C16H4N2S2F6 (P-1): theory against experiment

### Volume
| source | value | notes |
|---|---|---|
| expt. | 11.86 Å³/atom | 93 K, diffraction |
| rVV10 | 11.68 Å³/atom | calculated |
| r2SCAN+D3(BJ) | 11.73 Å³/atom | calculated |
| HSE06+D3 | 12.18 Å³/atom | calculated |
| r2SCAN+rVV10 | 11.49 Å³/atom | calculated |